Calculated properties

crystal & space group & case & lab value & functional & remark & result \\
\hline
CoPtSi$_4$ & R$\bar{3}$m, No. 166 & - & - & DFT-PBE & doubtful: it includes the strain energy of another functional's geometry & ΔE$_f$ -0.45 eV atom⁻¹ \\
HgAc$_4$LiGe$_2$ & R$\bar{3}$m, No. 166 & under uniaxial strain of +3% in the [0001] direction, other dimensions fixed & - & DFT-r2SCAN & - & DOS near E$_F$ (about ±0.2 eV) 0.885 states/eV per atom \\
Sn$_3$MoS$_8$ & R$\bar{3}$m, No. 166 & -1% isotropic strain within the (0001) plane & - & DFT-PBE & - & strain along the (0001) plane normal 0.408 % \\
ordered In$_{0.75}$Al$_{0.25}$As & Cm, No. 8 & shear strain of +2.25% between the [001] and [010] directions & - & PBE0 & - & calculated band-gap energy 1.55 eV \\
Rb3NbO8 & I-42m & - & - & revTPSS & doubtful & directional harmonic mean hole mass ⟨1/m$_h$*⟩⁻¹ 4.370 mₑ \\
ScPb2NbO6 & Amm2 & -2% biaxial strain in the (100) plane & unstrained ScPb2NbO6 (alloy, Pm-3m): band gap = 3.2 eV (optical absorption edge) & HSEsol & - & calculated direct gap E$_g$,dir 3.811 eV \\
InGaS3 & P63/mmc & - & - & DFT-r2SCAN & doubtful & directional harmonic mean hole mass ⟨1/m$_h$*⟩⁻¹ 0.124 mₑ \\
ordered K$_{0.5}$Na$_{0.5}$HO & Pm, No. 6 & - & - & PBE+D3 & - & minimum optical phonon frequency ω$_{min}$ at the Γ point (imaginary modes negative) -266.5 cm-1 \\
Ta$_2$AgLaO$_7$ & I$\bar{4}$m2, No. 119 & - & - & DFT-PBE & - & calculated direct gap E$_g$,dir 1.285 eV \\
MoHfS$_4$ & P$\bar{6}$m2, No. 187 & - & - & DFT-PBEsol & - & calculated band-gap energy 0.00 eV \\
wurtzite InN & P63mc & +3% biaxial strain in the (0001) plane & unstrained InN (P63mc): band gap = 0.7 eV (300 K, direct) & HSEsol & doubtful: the step to a band edge, which was taken from another method's bands, may not hold here & calculated direct gap E$_g$,dir 0.435 eV \\
8H-silicon carbide & P6$_3$mc, No. 186 & +0.75% isotropic strain within the (0001) plane & unstrained SiC (3C, F-43m): smallest direct gap = 6.0 eV (298 K) & GFN1-xTB (tight binding) & - & calculated direct gap E$_g$,dir 2.844 eV \\
Co$_4$WAl & F$\bar{4}$3m, No. 216 & - & - & MACE-MPA-0 (machine-learned potential) & - & minimum optical phonon frequency ω$_{min}$ at the Γ point (imaginary modes negative) -46.71 cm-1 \\
ordered SnS$_{0.375}$Se$_{0.375}$Te$_{0.25}$ & Pm, No. 6 & -3% [100] uniaxial strain & - & HSE06@PBE & doubtful: the k-points may have missed a band edge, or a crossing of bands & calculated band-gap energy 0.76 eV \\
AlCuIr & C2/m, No. 12 & external pressure of 4 GPa & - & DFT-PBE & - & atomic volume 13.3 A^3/atom \\
MgGeSi$_2$N$_4$ & I$\bar{4}$, No. 82 & external pressure of 4 GPa & - & DFT-r2SCAN & - & atomic volume 11.1 A^3/atom \\